Task: estimate the DFT-PBE result for orthorhombic TbNdNi₂Cd₈ (Cmmm, #65).
Answer: formation energy -0.21 eV/atom

Q: What does DFT (LDA) give for WC-type VN (uniaxial strain ∥ [11̄00]: +3%)?
A: The volume is 8.3 Å³/atom.
Experimentally, unstrained VN (Fm-3m) has a volume of 8.77 Å³/atom (diffraction).

Task: estimate the HSE06@PBE result for monoclinic AsSbSeTe₂ (Cm, #8) (remark: doubtful: the gap is so narrow that the bands may be crossed or inverted).
Answer: computed band gap 0.11 eV

Q: What does DFT-r2SCAN give for HfV (R-3m)?
A: The density of states at the Fermi level is 1.560 states/eV per atom and the mean Fermi velocity is 3.925 10⁵ m/s.

Q: What does DFT-PBE give for cubic Cd₂MnSiO₆ (Fm3̄m, #225) (remark: not the ground state)?
A: The largest spin moment on one atom is 2.483 μB.

Task: estimate the DFT (LDA) result for tetragonal YInAlN₃ (I4mm, #107) (under an applied pressure of 2.5 GPa).
Answer: computed smallest direct gap 0.864 eV

Task: estimate the DFT (LDA) result for FeCoPt (I4mm) (on the lattice of FeCoNi).
Answer: net magnetic moment 0.40 μB/atom

Q: What does DFT-PBEsol give for trigonal InGaAs₂ (P3m1, #156)?
A: The lowest optical phonon at the zone centre (negative if imaginary) is 43.16 cm⁻¹.

Q: What does DFT-r2SCAN give for cubic MgCuSn (F4̄3m, #216)?
A: The volume is 19.7 Å³/atom.
As measured, MgCuSn (F-43m) has a volume of 20.09 Å³/atom (diffraction).

Q: What does DFT-HSE06 give for hexagonal WS₂ (P6₃/mmc, #194) (uniaxial strain ∥ [11̄00]: +3%)?
A: The computed band gap is 1.37 eV.
Experiment gives unstrained WS2 (P63/mmc) a band gap of 1.4 eV (bulk, indirect).

Q: What does PW91 give for MnFePt3Ni3 (P4mm)?
A: The net magnetic moment is 1.16 μB/atom.

Q: What does SevenNet-l3i5+D3(BJ) (machine-learned potential) give for rhombohedral GeCrTe₃ (R3̄, #148) (ε_biax = +2% in the (0001) plane, all other strains zero)?
A: The energy relative to the unstrained cell is 7.280 meV/atom and the mean in-plane stress, positive in tension is 2.051 GPa.

Task: estimate the DFT-PBE result for hexagonal Ti₃CrMo₂N₆ (P6̄, #174).
Answer: net magnetic moment 0.04 μB/atom

Q: What does DFT-PBE give for tetragonal TiZrCrN₃ (I4mm, #107)?
A: The density of states within about 0.2 eV of the Fermi level is 0.399 states/eV per atom and the spin polarisation near the Fermi level is 0.13 %.

Q: What does DFT-r2SCAN give for rhombohedral Na₃Ni₃MnO₈ (R3̄m, #166)?
A: The net magnetic moment is 0.40 μB/atom.

Task: estimate the DFT-PBE result for tetragonal K₂SnCl₆ (P4/mnc, #128) (uniaxial strain ∥ [001]: -3%).
Answer: volume 30.0 Å³/atom
In the lab, unstrained K2SnCl6 (P4/mnc) shows a volume of 27.61 Å³/atom (diffraction).